First-principles data

## Na$_2$TaBiO$_6$ (space group #146), biaxially strained by +1.6% in the (10-10) plane
DFT-r2SCAN results
volume per atom: 12.6 Å^3/atom

## MoIr$_3$ (space group #194)
PET-MAD-S 1.6 (machine-learned potential) results
volume per atom: 14.5 Å^3/atom
experiment: volume 14.29 Å³/atom (diffraction)